InAl4P3As2 [R3m], (11-20) surface, 6.0 Å film; LAK; conduction band minimum below the vacuum level: 4.8 eV
ordered CoGe₀.₅Si₀.₅ [P2₁, no. 4]; PBE (remark: doubtful: it includes the strain energy of another functional's geometry); ΔE_f: -0.3 eV/atom
Au5Bi [R32]; PBE; unit-cell edge length a: 5.480 Å; unit-cell edge length c: 13.89 Å; crystal density: 16.46 g/cm^3; mean nearest-neighbour distance: 2.906 Å; mean separation ⟨d⟩ between gold and its 12 closest neighbors: 3.058 Å
PbCa₂BaO [P4/mmm, no. 123]; PBEsol; incompressibility: 48 GPa
NiRuGeSi [P2₁/m, no. 11], (001) face, 12.9 Å thin film; PBE; specific surface energy: 1.5 J/m^2
1T-TiSe2 [P-3m1]; optB88-vdW; mean atomic volume: 23 Å³/atom; vs measured: volume = 21.60 Å³/atom (diffraction)
Pb₅Ge₃Se₈, free-standing 2D crystal; PBEsol+SOC; hole effective mass m_h* harmonically averaged over directions: 0.281 m₀
NiRuGe₂ [P2₁/m, no. 11], (001) face, 6.3 Å thin film; PBEsol; electronic density of states near the Fermi level (within about 0.2 eV): 0.517 states/eV per atom
In9Al2GaTe3Se9 [P31m]; PBE+D3(BJ); ΔE_f: -0.4 eV/atom
diamond cubic elemental silicon [Fd3̄m, no. 227], neutral Cuᵢ defect, 32-site supercell, all Δμ = 0 relative to the elemental phases; PBEsol; defect formation energy: 1.3 eV
W₂Zr₂C₃ [R3m, no. 160], neutral V_W defect (site 1 of 2), 28-site supercell, all Δμ = 0 relative to the elemental phases; PBEsol; defect formation energy: 3.8 eV
dithallium oxide [R3̄m, no. 166], free-standing 2D crystal, 2 ML; r²SCAN+D3(BJ); VBM depth below vacuum: 4.9 eV